Simulation summary

Compound; Space group; System; Method; Remark; Work function [eV]; experiment
V₆Mo₂Mn; C2/m; (0 1 0) facet, slab thickness = 8.5 Å; PBEsol; -; 4.84; -
LaAuZn2Ge; I4mm; (100) surface, 4.2 Å film; PBEsol; -; 4.04; -
SrY₄In₅; P4/mmm; (1 1 0) facet, slab thickness = 10.6 Å; HISS; -; 3.52; -
FeCo₈Ni₃; P-31m; (10-10) facet, slab thickness = 11.1 Å; HSE06; doubtful: the run may have ended in a false, metastable or unconverged electronic or spin state; 4.25; -
ScZrTi2P2; I4mm; (100) surface, 7.3 Å film; HSE12s; -; 3.60; -
Fe₆CoPd₅; Immm; (0 0 1) facet, slab thickness = 11.2 Å; PBEsol; -; 4.70; -
Ta₄Nb₂C₅; C2/m; (1 1 0) facet, slab thickness = 9.0 Å; PBEsol; -; 3.67; -
Cu₅Al₄; I4/mmm; (1 1 0) facet, slab thickness = 16.7 Å; HSE06; -; 4.46; -
Mg₆Ga₂N; Fm-3m; (1 1 1) facet, slab thickness = 19.8 Å; HSE06; -; 3.87; -
La₃In₂Ga₂; C2/m; (0 1 0) facet, slab thickness = 4.1 Å; HSE12; -; 2.44; -
ScZnSn; Pnma; (0 1 0) facet, slab thickness = 6.4 Å; PBEsol; -; 4.16; -
YbNi4P2; P42/mnm; (001) surface, 5.3 Å film; r²SCAN+rVV10; -; 4.04; -
TiTaMn; I4mm; (1 1 0) facet, slab thickness = 10.7 Å; HISS; -; 4.53; -
BaAuAgGe₂; I-4m2; (1 0 0) facet, slab thickness = 6.9 Å; PBEsol; -; 3.75; -
anti-CdCl2-type diyttrium carbide; -; (11-20) facet, slab thickness = 10.7 Å; SG4; -; 2.65; Y2C (R-3m): work function 2.9 eV (polycrystal, photoelectron spectroscopy)
Fe2TlS2; I4/mmm; (100) surface, 7.3 Å film; r2SCAN; -; 4.29; -
BaMgAg; Pnma; (001) surface, 17.9 Å film; r²SCAN+SOC; -; 2.22; -
Sc₅C; R-3m; (11-20) facet, slab thickness = 9.8 Å; GAM; -; 3.06; -
Nb₅SiAs₂; I4/mcm; (1 0 0) facet, slab thickness = 10.0 Å; TM; -; 4.18; -
AgCuHgSiS₄; I-4; (1 0 0) facet, slab thickness = 11.0 Å; PBEsol; -; 5.46; -
ordered W₀.₅Mo₀.₅AlN₂; P3m1; (11-20) facet, slab thickness = 7.5 Å; HSE06; -; 3.63; -
W₂Pt₃Pd; Pmm2; (1 1 0) facet, slab thickness = 4.5 Å; PBEsol; -; 5.18; -
Zr₅GaSn₂; I4/mcm; (1 0 1) facet, slab thickness = 12.2 Å; r2SCAN; -; 3.56; -
AuCu₄; I4/m; (1 1 0) facet, slab thickness = 4.1 Å; LDA; -; 4.52; -